{"compound": "CaPt2Zn9", "space_group": "I41/amd", "method": "r²SCAN", "average volume of calcium atoms by Bader partitioning [Å3]": 14.5, "average volume of platinum atoms by Bader partitioning [Å3]": 22.2, "average volume of zinc atoms by Bader partitioning [Å3]": 14.6}
{"compound": "Mg8RuAg2", "space_group": "C2/m", "method": "r²SCAN", "real dielectric function ε1(633 nm)": -12, "ε2 at 633 nm": 20}
{"compound": "RbPaV2O8", "space_group": "P-3m1", "method": "HSE", "calculated VBM–CBM gap [eV]": 4.71}
{"compound": "BaYAgSe3", "space_group": "P21/m", "method": "HSE", "calculated min. direct gap [eV]": 1.79, "calculated band gap with SOC [eV]": 1.67}
{"compound": "Pd2SnTe", "space_group": "P-6m2", "method": "r²SCAN", "energy width ΔE of the hyperbolic window [eV]": 0.00, "average interband contribution to Im(ε) in the 800–2500 nm range": 31}
{"compound": "CaRh4In", "space_group": "F-43m", "method": "r²SCAN", "reflectivity at 450 nm [%]": 66, "reflectivity at 550 nm [%]": 68, "reflectivity at 633 nm [%]": 71, "reflectivity at 650 nm [%]": 71}
{"compound": "La2(HPO3)3·H2O", "space_group": "C2/c", "method": "r²SCAN", "number of 5d electrons per lanthanum atom in filled states": 1.0, "VBM-referenced center of mass of the occupied La 5d partial DOS [eV]": -3.08, "number of 4f electrons per lanthanum atom in filled states": 0.2, "VBM-referenced center of mass of the occupied La 4f partial DOS [eV]": -2.02, "number of 1s electrons per hydrogen atom in filled states": 0.8, "VBM-referenced center of mass of the occupied H 1s partial DOS [eV]": -4.30}
{"compound": "CuN4S4Cl2", "space_group": "Pnma", "method": "r2SCAN+rVV10", "E_form [eV/atom]": 0.17}
{"compound": "BaCd(SO4)2", "space_group": "C2/m", "method": "r²SCAN", "effective mass of electrons [m_e]": 0.60}
{"compound": "BaAlSn", "space_group": "P-6m2", "method": "r²SCAN", "DOS at the Fermi level [per eV per atom]": 0.45}
{"compound": "MgTi3Rh4", "space_group": "R-3m", "method": "r²SCAN", "real dielectric function ε1(633 nm)": 9.1, "ε2 at 633 nm": 17}
{"compound": "Eu2SiS4", "space_group": "P21/m", "method": "r²SCAN", "stiffness coefficient c11 [GPa]": 76.1, "stiffness coefficient c12 [GPa]": 20.9, "stiffness coefficient c13 [GPa]": 31.5, "stiffness coefficient c22 [GPa]": 64.6, "stiffness coefficient c23 [GPa]": 19.2, "stiffness coefficient c33 [GPa]": 78.5}
{"compound": "Sn3AsTeSe", "space_group": "P21/m", "method": "r2SCAN+rVV10", "DOS at the Fermi level [per eV per atom]": 0.36}
{"compound": "4H-NbSe2", "space_group": "P-6m2", "measured": "NbSe2 (P63/mmc): plasma energy 1.21 eV (along c, from the integrated optical conductivity, on a single crystal)", "method": "r2SCAN+rVV10", "unscreened Drude plasma energy [eV]": 1.42, "lowest unscreened intraband plasma energy over electric-field directions [eV]": 0.92, "lowest plasmon energy [eV]": 20.80, "solar absorptance at zero transmittance [%]": 66, "luminous transmittance of a 10 nm thick film [%]": 46, "energy width ΔE of the hyperbolic window [eV]": 0.00}
{"compound": "Ca4Ga2Al", "space_group": "R-3m", "method": "r²SCAN", "product of resistivity and electron mean free path along the least favourable axis [×10⁻¹⁶ Ω m²]": 36.8}
{"compound": "Ta4Co4Si7", "space_group": "I4/mmm", "method": "r²SCAN", "average volume per atom [A^3/atom]": 12.8}
{"compound": "Li3Bi2NpSe6", "space_group": "C2/m", "method": "HSE", "calculated min. direct gap [eV]": 2.28}
{"compound": "Fe2PdPt", "space_group": "Cmmm", "method": "r²SCAN", "imaginary part of the interband dielectric function at 0.5 eV": 43, "imaginary part of the interband dielectric function at 0.75 eV": 17, "imaginary part of the interband dielectric function at 1 eV": 15, "imaginary part of the interband dielectric function at 1.25 eV": 19, "imaginary part of the interband dielectric function at 1.5 eV": 26, "imaginary part of the interband dielectric function at 2 eV": 26}
{"compound": "Ba2Pt6InSi", "space_group": "C2/m", "method": "r²SCAN", "number of 5p electrons per barium atom in filled states": 6.0, "barium 5p band centre (filled states only, Fermi level at zero) [eV]": -13.22, "number of 5d electrons per platinum atom in filled states": 9.2, "platinum 5d band centre (filled states only, Fermi level at zero) [eV]": -2.96, "number of 5s electrons per indium atom in filled states": 1.3, "indium 5s band centre (filled states only, Fermi level at zero) [eV]": -6.30}
{"compound": "Hg2CrTa2S6", "space_group": "C2/m", "method": "r2SCAN+rVV10", "magnitude of the Cr spin magnetic moment with spin-orbit coupling [μB]": 2.45, "magnitude of the Ta spin magnetic moment with spin-orbit coupling [μB]": 0.18, "total spin magnetic moment with spin-orbit coupling [μB per formula unit]": 1.95}
{"compound": "CoInF6", "space_group": "P-1", "method": "r2SCAN+U", "E_form [eV/atom]": -2.47}
{"compound": "C15H15CuN2O6P", "space_group": "P-1", "method": "r2SCAN+rVV10", "number of 2p electrons per carbon atom in filled states": 2.7, "VBM-referenced center of mass of the occupied C 2p partial DOS [eV]": -5.29, "number of 3p electrons per phosphorus atom in filled states": 1.3, "VBM-referenced center of mass of the occupied P 3p partial DOS [eV]": -5.91, "number of 2p electrons per oxygen atom in filled states": 4.9, "VBM-referenced center of mass of the occupied O 2p partial DOS [eV]": -3.59}
{"compound": "Ti2PS", "space_group": "R3m", "method": "r²SCAN", "plasma frequency [eV]": 3.82, "root-mean-square Fermi velocity [×10⁵ m/s]": 3.50, "ρλ [×10⁻¹⁶ Ω m²]": 12.1, "ωp,min [eV]": 3.68, "maximum plasma energy ħω_p [eV]": 4.10, "product of resistivity and electron mean free path along the most favourable axis [×10⁻¹⁶ Ω m²]": 10.4}
{"compound": "Sc2MnPd", "space_group": "P4/mmm", "method": "r²SCAN", "local magnetic moment on Sc [μB]": -0.18, "local magnetic moment on Mn [μB]": 3.86, "local magnetic moment on Pd [μB]": 0.04}
{"compound": "Mg6MnSe8", "space_group": "Fm-3m", "method": "r²SCAN", "number of 3d electrons per manganese atom in filled states": 5.3, "VBM-referenced center of mass of the occupied Mn 3d partial DOS [eV]": -3.13, "number of 4p electrons per selenium atom in filled states": 5.2, "VBM-referenced center of mass of the occupied Se 4p partial DOS [eV]": -2.26}
{"compound": "C14H32N2O8P2", "space_group": "P-1", "method": "r2SCAN+rVV10", "energy above hull (E_hull) [meV per atom]": 304, "atomisation energy per atom [eV/atom]": 4.17, "crystallographic density Dx [g/cm^3]": 1.38}
{"compound": "Sr2MgAg4Zn3", "space_group": "P-4m2", "method": "r²SCAN", "DOS at the Fermi level [per eV per atom]": 0.44}
{"compound": "AgP2O6", "space_group": "Cmcm", "method": "r²SCAN", "electron effective mass along the a axis [m_e]": 1.6, "electron effective mass along the b axis [m_e]": 3.6}
{"compound": "NbRuGe", "space_group": "Pnma", "method": "r²SCAN", "average interband contribution to Im(ε) in the 800–2500 nm range": 37}
{"compound": "Rb3Ba2PaS6", "space_group": "C2/m", "method": "r2SCAN+SOC", "spin-orbit-induced spin splitting in the valence band [meV]": 0.00, "valence-band spin-splitting strength αv [eV Å]": 0.00, "spin-orbit-induced spin splitting in the conduction band [meV]": 0.00, "k-linear conduction-band spin-splitting coefficient [eV Å]": 0.00}
{"compound": "PdH2I8", "space_group": "P-1", "method": "r2SCAN+rVV10", "average volume per atom [A^3/atom]": 34.6}
{"compound": "Pt2Cu5Au2", "space_group": "C2/m", "method": "r²SCAN", "imaginary part of the interband dielectric function at 3 eV": 9.9, "imaginary part of the interband dielectric function at 5 eV": 6.0}